## ordered Hg0.5Zn0.5F3 (P-1)
r2SCAN results
volume: 14.3 Å³/atom

## AsNaO5Pd (C2/c)
r2SCAN results
volume: 11.8 Å³/atom

## IrO3Yb (Cmcm)
r2SCAN results
volume: 11.2 Å³/atom

## AgAl (P-6m2)
r2SCAN results
volume: 16.4 Å³/atom
expt.: AgAl (R-3m): volume = 17.18 Å³/atom (diffraction)

## AgIO6Pd (P-31c)
r2SCAN results
volume: 13.0 Å³/atom

## Ag2AlCuTe4 (I-4)
r²SCAN+rVV10 results
volume: 28.8 Å³/atom

## Cl6Cu2Mn (P21/c)
r²SCAN+U results
volume: 21.4 Å³/atom

## InNb2Ti (P4/mmm)
r2SCAN results
volume: 18.3 Å³/atom

## Sr3AuGa3Ge2 (P-62m)
r2SCAN results
volume: 23.5 Å³/atom

## CuAsSe (Pbcn)
r2SCAN results
volume: 21.4 Å³/atom
expt.: volume = 21.29 Å³/atom (diffraction)

## Mg3(BO3)2 (trimagnesium diborate) (R-3c)
r2SCAN results
volume: 9.2 Å³/atom
expt.: Mg3(BO3)2 (Pnnm): volume = 9.29 Å³/atom (diffraction)

## LaMg2Ir (Cmcm)
r2SCAN results
volume: 23.0 Å³/atom

## NbPPd (Pnma)
r2SCAN results
volume: 14.8 Å³/atom

## Cu2GaRhSc4 (R-3m)
r2SCAN results
volume: 17.3 Å³/atom

## Pt3Bi4 (C2/m)
r2SCAN results
volume: 25.0 Å³/atom

## NaCuH3 (P-1)
r2SCAN results
volume: 13.3 Å³/atom

## C7H11ClN2OS (C2)
r²SCAN+rVV10 results
volume: 10.1 Å³/atom
expt.: volume = 10.41 Å³/atom (173 K, diffraction)

## ordered Cs0.5Li0.5Te (I-42d)
r²SCAN+rVV10 results
volume: 40.4 Å³/atom

## Fr3Ca2Cl7 (I4/mmm)
r²SCAN+rVV10 results
volume: 33.9 Å³/atom

## Cs2S2SeTi (Cmcm)
r²SCAN+rVV10 results
volume: 31.5 Å³/atom

## Ga4InS7 (Pmn21)
r²SCAN+rVV10 results
volume: 23.4 Å³/atom

## Ba3PPd (P21/c)
r²SCAN+rVV10 results
volume: 35.0 Å³/atom

## C10H12O3N2 (P1)
r²SCAN+rVV10 results
volume: 9.8 Å³/atom
expt.: volume = 10.47 Å³/atom (298 K, diffraction)

## Ag3Au3Sn2 (C2/m)
r2SCAN results
volume: 19.3 Å³/atom

## AgCs2NbS4 (Fddd)
r²SCAN+rVV10 results
volume: 31.2 Å³/atom
expt.: volume = 32.21 Å³/atom (diffraction)

## C2Li2O6Zn (R-3)
r2SCAN results
volume: 9.1 Å³/atom

## Ba6In2Pt (P21/c)
r2SCAN results
volume: 47.7 Å³/atom

## K3Ca(CO3)(PO4) (P21/m)
r2SCAN results
volume: 15.3 Å³/atom

## B2SiTi5 (I4/mcm)
r2SCAN results
volume: 13.4 Å³/atom

## Pd7ScTe2 (I4/mmm)
r2SCAN results
volume: 18.2 Å³/atom

## As8Pd3Pt (R-3)
r2SCAN results
volume: 18.2 Å³/atom

## EuH6Pt2 (P4/mmm)
r2SCAN results
volume: 10.6 Å³/atom